Q: What does vdW-DF3-opt2 give for ordered PbSnSe1.8S0.2 (Pmc21)?
A: The E_f is -0.50 eV/atom.

Task: estimate the r²SCAN+U result for TlTiTaO6 (P21/c).
Answer: E_f -2.59 eV/atom

Q: What does HSEsol give for CuCd2(BF4)2F6 (P-1)?
A: The E_f is -2.28 eV/atom.

Task: estimate the r2SCAN result for Mo2PtN (P63/mmc).
Answer: E_f -0.30 eV/atom

Q: What does r2SCAN give for C15 YRh2?
A: The E_f is -0.77 eV/atom.
Experimentally, it has a formation enthalpy of -196.2 kJ/mol (powder, direct synthesis calorimetry at 1473 K).

Task: estimate the r²SCAN+rVV10 result for Y2Si3 (Amm2).
Answer: E_f -0.67 eV/atom

Q: What does r2SCAN give for BaSnS2 (P21/c)?
A: The E_f is -1.51 eV/atom.

Q: What does r²SCAN+rVV10 give for RaCO3 (Pbcm)?
A: The E_f is -2.40 eV/atom.

Q: What does r2SCAN give for Ti9N7 (P-1)?
A: The E_f is -1.78 eV/atom.

Q: What does r2SCAN give for KBaVO4 (Pnma)?
A: The E_f is -2.88 eV/atom.

Task: estimate the r2SCAN result for Rb4Sr4BiV3O16 (P1).
Answer: E_f -2.57 eV/atom

Task: estimate the r2SCAN result for Co12PdCu2 (C2/m).
Answer: E_f 0.03 eV/atom

Task: estimate the r²SCAN+rVV10 result for CsMg5H11 (P21).
Answer: E_f -0.26 eV/atom

Q: What does r2SCAN give for ThAgPO (C2/m)?
A: The E_f is -1.97 eV/atom.

Task: estimate the r²SCAN+rVV10 result for K7BaSbTe3 (Immm).
Answer: E_f -1.13 eV/atom

Task: estimate the r²SCAN+rVV10 result for SrY2Al2Ge2Te3 (Cm).
Answer: E_f -1.07 eV/atom